{"compound": "Cd2ZnTe3", "space_group": "P3m1", "system": "+1% biaxial strain in the (0001) plane, other dimensions held", "method": "Stillinger-Weber (force field)", "ΔE vs. the undeformed cell [meV per atom]": 2.218, "avg. in-plane stress (+ = tension) [GPa]": 1.100}
{"compound": "Sr2TiAlO6", "space_group": "Fm-3m", "method": "PBEsol", "remark": "without LO-TO splitting", "maximum zone-center phonon frequency (no LO-TO splitting) [cm-1]": 777}
{"compound": "HfPt2O6", "space_group": "P-31m, #162", "method": "PBEsol", "Voigt–Reuss–Hill shear modulus [GPa]": 94.37, "VRH-averaged elastic modulus E [GPa]": 248.3, "elastic constant C11 [GPa]": 398.2, "elastic constant C12 [GPa]": 201.9, "elastic constant C13 [GPa]": 186.1}
{"compound": "KNaBa2Br6", "space_group": "R3, #146", "system": "biaxial ε∥ = -0.75%, (0001) plane", "method": "PBEsol", "ΔE vs. the undeformed cell [meV per atom]": 0.282, "avg. in-plane stress (+ = tension) [GPa]": -0.157}
{"compound": "TiAs2O6Cl2", "space_group": "P-3, #147", "method": "r2SCAN+D3(BJ)", "average volume per atom [Å³ per atom]": 20}
{"compound": "KAgSe", "space_group": "Cmcm", "method": "HSE12s", "average volume per atom [Å³ per atom]": 30, "experiment": "KAgSe (P4/nmm): volume 25.84 Å³/atom (diffraction)"}
{"compound": "Mg4IrCu", "space_group": "I422, #97", "system": "under 2.5 GPa", "method": "PBEsol", "D(E) averaged from about 0.2 eV below to about 0.2 eV above EF [states/eV per atom]": 0.223}
{"compound": "PdSe2", "space_group": "Pnnm, #58", "method": "r2SCAN", "cell length a [Å]": 5.125, "lattice parameter b [Å]": 6.130, "c-axis lattice parameter [Å]": 3.972, "crystallographic density Dx [g/cc]": 7.035, "average nearest-neighbor distance [Å]": 2.450, "experiment": "PdSe2 (distorted pyrite-type orthorhombic, Pbca): density 6.77 g/cm³"}
{"compound": "Sn2In2STe4", "space_group": "P-3m1, #164", "method": "rVV10", "remark": "without LO-TO splitting", "maximum zone-center phonon frequency (no LO-TO splitting) [cm-1]": 172}
{"compound": "Ti2NiAg", "space_group": "P4/mmm", "system": "on the lattice of Sc2NiAg", "method": "PBEsol+DMFT", "theoretical VBM–CBM gap [eV]": 0.0}
{"compound": "Zn3TeS2", "space_group": "I2_12_12_1, #24", "system": "biaxial ε∥ = +2%, (001) plane", "method": "HISS", "theoretical VBM–CBM gap [eV]": 2.3}
{"compound": "LuSc2Ga2N5", "space_group": "R-3m, #166", "method": "PET-OMAD-S (machine-learned potential)", "formation enthalpy [eV atom⁻¹]": -1.2}
{"compound": "chalcopyrite CuInTe2", "system": "(110) plane strained biaxially by -1.5%, remaining dimensions unchanged", "method": "r2SCAN", "theoretical VBM–CBM gap [eV]": 0.5, "experiment": "unstrained CuInTe2 (I-42d): band gap 0.96 eV (approximate)"}
{"compound": "Zn2TiSnO6", "space_group": "R3, #146", "method": "GW (G0W0@PBEsol)", "theoretical VBM–CBM gap [eV]": 4.3}
{"compound": "Ba2GaNbO6", "space_group": "Fm-3m", "system": "-1.5% biaxial strain in the (111) plane", "method": "CHGNet 0.3.0 (machine-learned potential)", "average volume per atom [Å³ per atom]": 13}
{"compound": "PdPbF6", "space_group": "R-3, #148", "method": "AM05", "directionally averaged hole effective mass (harmonic mean) [mₑ]": 2.469}
{"compound": "Zr2PtPdSi2", "space_group": "P-6m2, #187", "method": "HSE06", "remark": "doubtful: it includes the strain energy of another functional's geometry", "formation enthalpy [eV atom⁻¹]": -1.0}
{"compound": "Zr3TiSe8", "space_group": "Cm, #8", "method": "AM05", "remark": "doubtful: it includes the strain energy of another functional's geometry", "formation enthalpy [eV atom⁻¹]": -1.2}
{"compound": "Sc2InGaN4", "space_group": "R3m, #160", "method": "LDA", "theoretical VBM–CBM gap [eV]": 0.9}
{"compound": "Ga2STe2", "space_group": "Imm2, #44", "method": "r2SCAN", "cell length a [Å]": 4.137, "lattice parameter b [Å]": 12.02, "c-axis lattice parameter [Å]": 5.871, "crystallographic density Dx [g/cc]": 4.856, "average nearest-neighbor distance [Å]": 2.395}
{"compound": "PbCd3S4", "space_group": "Cm, #8", "method": "PBEsol", "elastic Debye temperature θD [K]": 170.7}
{"compound": "Ti2RhNi", "space_group": "P4/mmm", "method": "PET-OMat-S (machine-learned potential)", "formation enthalpy [eV atom⁻¹]": -0.6}
{"compound": "Sr2HgF6", "space_group": "Immm", "method": "HSE06+BSE", "Eb (lowest direct exciton) [eV]": 1.741, "refractive index at 589 nm including excitonic effects": 1.651}
{"compound": "Cd3ZnTe3S", "space_group": "Pmm2", "system": "+1% uniaxial strain along [001]", "method": "HSE06", "wavenumber of the lowest-lying optical phonon at the Brillouin zone centre (negative if imaginary) [cm-1]": 34.21}